Simulation summary

crystal; symmetry; experiment; method; remark; calculated Eg [eV]
Sr3Mn2Sc2As2O5; I4/mmm, #139; -; HSE; -; 1.79
Zn2AlO2(AsO4); P2/c, #13; -; r²SCAN+rVV10; -; 2.01
Ti2V4CoGa3; R3m, #160; -; r²SCAN; -; 0.00
PbNiO3; R3c; -; r²SCAN+U; -; 0.34
Ti2TcO6; P-421m, #113; -; r²SCAN+U; -; 1.02
LaAl3C3; P63/mmc; -; HSE; -; 0.00
Sr3Nb2As4; C2/c, #15; -; r²SCAN; -; 0.00
HoNiPb5; Pmma, #51; -; r²SCAN; 4f levels left out; 0.00
cobaltous fluoride; P42/mnm, #136; -; r²SCAN+U; -; 3.84
CuNbO3; C2/m, #12; band gap 2.0 eV; vdW-DF-cx; -; 1.16
Na3LaBi2Se6; C2/m; -; HSE; -; 2.58
NiCoMnMo4B7N7SeS7Cl6; P-3, #147; -; HSE; -; 1.58
BaOs2O6; Fm-3m, #225; -; r²SCAN; -; 0.45
V2O5; C2/m; V2O5 (orthorhombic, Pmmn): optical gap 2.2 eV (single crystal, optical absorption edge); HSE; -; 3.14
BaPdSc2O6; Cmcm, #63; -; r²SCAN; -; 2.40
Sn(OH)Br; R3m, #160; -; r²SCAN+rVV10; -; 2.77